Computed values

According to DFT (PBEsol), WMoSiN (R3m) (at 1.5 GPa) has a unit cell dimension a of 2.815 Å, a c-axis lattice parameter of 21.13 Å, a calculated density of 11.05 g/cm^3, an avg. NN distance rNN of 2.271 Å and a ⟨d⟩ from the W site to its 3 NNs of 2.136 Å. According to DFT (PBE), La₅Cr₃P (P6₃/mcm) has a unit cell dimension a of 9.409 Å and a c-axis lattice parameter of 6.824 Å. At the PBE+D3(BJ) level, gamma-InSe (R3m) (at 3 GPa) shows a unit cell dimension a of 3.949 Å, a c-axis lattice parameter of 23.97 Å, a calculated density of 5.965 g/cm^3, an avg. NN distance rNN of 2.628 Å, a minimum first-shell coordination distance d_min of In of 2.627 Å and a maximum first-shell bond length around indium of 2.744 Å. When InSe (rhombohedral, R3m) at ambient pressure is measured, the density is 5.53 g/cm³. When InSe (γ, R3m) at ambient pressure is measured, a = 4.001 Å (single crystal). According to r2SCAN meta-GGA, GaAlN2 (R3m) (R3m order with 50% unlike pairs) has a unit cell dimension a of 3.135 Å, a c-axis lattice parameter of 61.44 Å, a calculated density of 4.751 g/cm^3 and an avg. NN distance rNN of 1.902 Å. According to r2SCAN meta-GGA, BaPbSn₂O₆ (P4/mmm) has a unit cell dimension a of 4.105 Å, a c-axis lattice parameter of 8.201 Å, a calculated density of 8.146 g/cm^3 and an avg. NN distance rNN of 2.216 Å. At the DFT (PBE) level, KSbSe₂ (P2/c) shows a unit cell dimension a of 6.685 Å, a unit-cell parameter b of 6.632 Å, a c-axis lattice parameter of 13.53 Å, a calculated density of 3.820 g/cm^3, an avg. NN distance rNN of 2.777 Å and an angle β between the conventional lattice vectors a and c of 112.5 deg. At the PBE+D3(BJ) level, ReSSe (P6₃mc) (at 3 GPa) shows a unit cell dimension a of 3.090 Å, a c-axis lattice parameter of 12.29 Å, a calculated density of 9.713 g/cm^3, an avg. NN distance rNN of 2.430 Å, a minimum first-shell coordination distance d_min of Se of 2.566 Å and a maximum first-shell bond length around selenium of 2.566 Å. According to r2SCAN meta-GGA, SbFeO₂F₂ (C2/c) (at 6 GPa) has a unit cell dimension a of 11.72 Å, a unit-cell parameter b of 4.837 Å, a c-axis lattice parameter of 5.336 Å, a calculated density of 5.636 g/cm^3, an avg. NN distance rNN of 1.944 Å and a minimum first-shell coordination distance d_min of Sb of 1.999 Å. In experiments on SbFeO2F2 (C2/c), a = 11.913, b = 4.96, c = 5.5 Å (single crystal, 293 K, single-crystal X-ray diffraction, on the paper's own axes).